- (11-20)-oriented Si3CGe2 surface (space group No. 156), 7.3-Å-thick slab: GGA-PBEsol electron work function 4.70 eV
- Ta2O5, (010) slab, ~13 Å thick, outermost O replaced by Se: r²SCAN electron work function 4.40 eV
- (001)-oriented Al2Ga surface (space group No. 71), 8.7-Å-thick slab: GGA-PBE electron work function 3.97 eV
- (100)-oriented WNbSi4 surface (space group No. 12), 12.0-Å-thick slab: LDA electron work function 4.43 eV
- (110)-oriented CeS surface (space group No. 225), 22.1-Å-thick slab: r²SCAN electron work function 2.36 eV; vs observed: CeS (phase not stated): work function 3.95 eV (1700 K, thermionic emission)
- (010)-oriented B31 NiSi surface, 8.5-Å-thick slab: GGA-PBE electron work function 4.82 eV; vs observed: NiSi (Pnma): work function 4.82 eV
- (010)-oriented Al2AgNi surface (space group No. 12), 8.5-Å-thick slab: GGA-PBE electron work function 4.32 eV
- TiNi2Al3 (space group P-3m1), (10-10) surface, 7.2 Å film: LDA electron work function 4.33 eV
- SnAuCu, (001) slab, thickness ≈ 13 Å, indexed as {001} in the underlying tetragonal cell, In substituted for the outermost Sn: r²SCAN electron work function 4.30 eV
- (110)-oriented fcc Al surface, 9.9-Å-thick slab: GGA-PBE electron work function 3.97 eV; vs observed: work function 4.28 eV (fcc, (110) face)
- Sn, (100) slab, ~9 Å thick, outermost Sn replaced by Si: GGA-PBEsol electron work function 4.65 eV
- SnNiAu, (001) slab, ~12 Å thick, outermost Sn replaced by In: GGA-PBEsol electron work function 4.24 eV